Simulation summary

## boron antimonide, two-dimensional structure, in-plane strain: +2.4%, biaxial
PBE+D3(BJ) results
energy relative to the unstrained cell: 25.97 meV/atom
mean in-plane stress, positive in tension: 2.713 N/m

## Ba₂SrTi₃O₉ (space group Cmmm, no. 65), -3.6% axial strain in the [010] direction
GGA-PBE results
mean electron mass: 0.59 m_e

## Ca3GeSe4 (space group Pm-3m)
GGA-PBEsol results
volume: 24.5 Å³/atom

## NaVSe2O8 (space group C2/m)
PBE+U results
lattice constant a: 8.555 Å
lattice constant b: 5.505 Å
lattice constant c: 7.364 Å
β of the conventional cell: 90.50 °

## BiCoO₂S (space group Pmm2, no. 25)
optB88-vdW results
volume: 15.2 Å³/atom

## WPtS4 (space group P-6m2)
LDA results
density of states within about 0.2 eV of the Fermi level: 0.527 states/eV per atom

## Cs2SnPbCl6 (space group P4/mmm), +1% biaxial strain in the (001) plane
HSE results
computed band gap: 1.78 eV

## CaMnF₅ (space group C2/c, no. 15)
PBE+U results
lattice constant a: 9.122 Å
lattice constant b: 6.447 Å
lattice constant c: 8.009 Å
β of the conventional cell: 116.2 °

## SrHgCl₃ (space group R3c, no. 161)
vdW-DF-C09 results
remark: without LO-TO splitting
top optical phonon: 200 cm-1

## Li2InPb (space group Fm-3m), +2% biaxial strain in the (001) plane
r²SCAN results
density: 6.674 g/cm³
mean distance to the nearest neighbour: 3.006 Å
shortest distance from Pb to its first shell of neighbours: 3.006 Å
longest distance from Pb to its first shell of neighbours: 3.006 Å
strain normal to the (001) plane: -1.992 %

## Ba₃Fe₄As₄ (space group Pmmm, no. 47)
GGA-PBE results
lattice constant a: 4.149 Å
lattice constant b: 4.426 Å
lattice constant c: 14.06 Å

## 4H-germanium, (10-10) in-plane biaxial strain of +3%
GGA-PBEsol results
remark: doubtful: the k-mesh, or the interpolation on it, may be too coarse; without LO-TO splitting
top optical phonon: 270 cm-1
experiment: unstrained Ge (diamond, Fd-3m): highest zone-centre phonon 300.7 cm⁻¹ (single crystal, 298 K, Raman scattering)

## Pb₂TiTaO₆ (space group P4/mmm, no. 123), -0.8% axial strain in the [110] direction
LDA results
remark: doubtful
net moment: 0.00 μB/atom

## spinel manganese gallate
GGA-PBEsol results
remark: doubtful: it includes the strain energy of another functional's geometry
energy of formation: -1.81 eV/atom

## MgCu₂SiSe₄ (space group Pmn2₁, no. 31)
GGA-PBEsol results
volume: 21.6 Å³/atom
experiment: volume 21.98 Å³/atom (293 K, diffraction)

## K4InTaCl12 (space group R-3m), +3% biaxial strain in the (0001) plane, other dimensions held
GGA-PBEsol results
hole mass (harmonic mean over directions): 2.368 m_e
energy relative to the unstrained cell: 1.921 meV/atom
mean in-plane stress, positive in tension: 0.616 GPa

## Co₃InPbS₂ (space group R-3m, no. 166), (0001) in-plane biaxial strain of -4.5%
HSE results
computed smallest direct gap: 1.461 eV

## CsCl-type ScMg
GGA-PBE results
density of states within about 0.2 eV of the Fermi level: 1.216 states/eV per atom
mean Fermi velocity: 3.241 10⁵ m/s

## orthorhombic silicon disulfide
PET-MAD-S 1.6 (machine-learned potential) results
remark: doubtful: it includes the strain energy of another functional's geometry
energy of formation: -0.78 eV/atom
experiment: formation enthalpy -250 kJ/mol, or -0.88 eV/atom (298 K, thermochemical tables)

## PbSi₂N₄ (space group I-42d, no. 122)
GGA-PBE results
lowest optical phonon at the zone centre (negative if imaginary): 106.7 cm⁻¹

## NbZrCN (space group P4/mmm, no. 123), under 8 GPa pressure
GGA-PBEsol results
lattice constant a: 3.142 Å
lattice constant c: 4.491 Å
density: 7.870 g/cm³
mean distance to the nearest neighbour: 2.222 Å
shortest distance from Zr to its first shell of neighbours: 2.222 Å
longest distance from Zr to its first shell of neighbours: 2.246 Å

## hcp Hf (space group P63/mmc)
GGA-PBEsol results
remark: without LO-TO splitting
top optical phonon: 104 cm-1

## ordered Sn₀.₂₅Ge₀.₅Si₀.₂₅O₂ (space group Immm, no. 71)
SevenNet-0 (machine-learned potential) results
remark: without LO-TO splitting
top optical phonon: 818 cm-1

## Zn2Hg2Se3Te (space group Pm), -2.4% uniaxial strain along [100]
LDA results
volume: 26.3 Å³/atom

## TaSi (space group Cmmm, no. 65)
LDA results
density: 11.43 g/cm³
mean distance to the nearest neighbour: 2.567 Å
lattice constant a: 3.509 Å
lattice constant b: 4.618 Å
lattice constant c: 3.748 Å
mean distance from the Ta site to its 12 nearest neighbours: 2.814 Å

## 2H-copper indium oxide (space group P6₃/mmc, no. 194), (0001) in-plane biaxial strain of -2%
PET-OMAD-S (machine-learned potential) results
energy relative to the unstrained cell: 6.766 meV/atom
mean in-plane stress, positive in tension: -3.984 GPa

## ordered ZnSi₀.₇₅Ge₀.₂₅N₂ (space group P1, no. 1)
SevenNet-0+D3(BJ) (machine-learned potential) results
bulk modulus: 197 GPa

## GeC (space group R-3m), at 6 GPa
PBE+D3 results
computed band gap: 0.39 eV

## ordered Ba₀.₅Sr₀.₅ZrO₃ (space group Amm2, no. 38), (001) in-plane biaxial strain of -0.5%
GGA-PBEsol results
remark: doubtful
hole mass (harmonic mean over directions): 1.252 m_e

## Ga₂InP₃ (space group P3m1, no. 156), (0001) in-plane biaxial strain of -2.25%
r²SCAN results
remark: doubtful
mean electron mass: 0.37 m_e

## Cd₃Mn₂O₅ (space group P-1, no. 2)
PBE+U results
energy of formation: -1.58 eV/atom

## Ta₄C₅ (space group I4/m, no. 87)
LDA results
density of states within about 0.2 eV of the Fermi level: 0.381 states/eV per atom